Simulation summary

- β2(2×4) reconstruction of otherwise bare GaAs(001), reaction CH3* → CH3(g) (desorption of a radical) at a surface Ga atom at the trench's edge, next to an unterminated As atom, 2.55 nm² supercell: r²SCAN+rVV10 (remark: not checked against measurements) E_desorption 1.58 eV
- [TiF2(OH)3(H2O)]⁻(aq), distorted octahedral, S = 0: ωB97M-V/SMD//B3LYP-D4 with no outer waters q_IAO(Ti) 1.54 e, average IAO charge per F ligand -0.61 e, average IAO charge per hydroxide ligand -0.47 e, net charge of the inner-sphere water molecule in the intrinsic atomic orbital basis 0.09 e, q_IAO(most positive H) 0.420 e
- MgAl2Si2 (space group P-3m1): r²SCAN a-axis lattice constant 4.062 Å, c 6.678 Å [experiment: MgAl2Si2 (P-3m1): a = 4.05, c = 6.74 Å (nanostructure)]
- bare Mo(110), MoO2Cl2 adsorbed on a full inhibitor layer of butanoic acid (bound by nPrCOOH → C4H7O* + O* + ½ H2; 3.9 per nm²), 1.54 nm² cell: transition-state theory on rev-vdW-DF2//r²SCAN+rVV10 (remark: not checked against measurements; it binds more strongly between the inhibitors; the inhibitors move aside, over an unknown barrier; with estimated vibrations) kB T² d ln k_des/dT for molecular desorption at 400 °C 0.78 eV, common logarithm of k_des in s⁻¹ for the molecularly adsorbed species leaving intact at 250 °C 10.6, common logarithm of k_des in s⁻¹ for the molecularly adsorbed species leaving intact at 400 °C 12.3
- gaseous SiH3I, 10 Pa in 100 Pa N2: unimolecular rate theory on ωB97M-V//PBE0-D3(BJ) (remark: this method missed its lab check on main-group rates) base-10 logarithm of the total one-step unimolecular dissociation rate in s⁻¹ at 100 °C -21.6, base-10 logarithm of the total one-step unimolecular dissociation rate in s⁻¹ at 200 °C -14.5, base-10 logarithm of the total one-step unimolecular dissociation rate in s⁻¹ at 300 °C -9.8, base-10 logarithm of the total one-step unimolecular dissociation rate in s⁻¹ at 400 °C -6.6, temperature giving a total first-order rate constant of 0.01 s⁻¹ for one-step unimolecular decomposition 635 °C
- vacant O site in amorphous In–Zn oxide (In:Zn = 5:1), 174-atom supercell, sample 1, EF at the CBM, referenced to ½O2: DD-PBE0 (remark: a learned potential made the glass; not checked against measurements) E_form (q = +2, most stable site) 1.71 eV, E_form (q = 0, most stable site) 1.99 eV
- gaseous Ag(NH2): ωB97M-V//PBE0-D3(BJ) multiplicity (2S + 1) of the ground state 1
- CsCl-type RuSi(110) slab with one Ti-for-Si substitution 2.1 Å below its Ru/Si-terminated surface: BEEF-vdW on rescaled rev-vdW-DF2 geometries (remark: the same calculation in rev-vdW-DF2 missed its lab check on pure metals) energy to replace one silicon atom with titanium using the elemental solids as reservoirs -1.04 eV, segregation energy E_seg with respect to the same type of site at a depth of 4.2 Å (negative if this site is favoured) -0.13 eV